First-principles data

PuSe2 (space group P4/nmm), (001) biaxial strain, ε = +1.5%
functional: M06-SX
computed electronic band gap: 0.00 eV

AuCsS2O8 (space group P-1), in the RbAuS2O8 lattice
functional: DFT (LDA)
computed minimum vertical band gap: 1.955 eV

Zr3C2N (space group Immm)
functional: PET-OMAD-S (machine-learned potential)
lowest optical-branch frequency at the BZ center (negative for an imaginary mode): 190.7 1/cm

L10 RhV
functional: DFT-PBEsol
formation energy: -0.37 eV atom⁻¹

V3FeAl2C2 (space group P3m1)
functional: SCAN+rVV10
computed electronic band gap: 0.00 eV

In4BPSb4 (space group R3m)
functional: DFT (LDA)
remark: doubtful: it includes the strain energy of another functional's geometry
formation energy: 0.31 eV atom⁻¹

face-centered cubic Ar
functional: HSE06+D3
V/N: 43.0 Å³ per atom

chalcopyrite MgSiAs2 (space group I-42d)
functional: DFT (LDA)
computed minimum vertical band gap: 1.225 eV
measured: band gap = 1.83 eV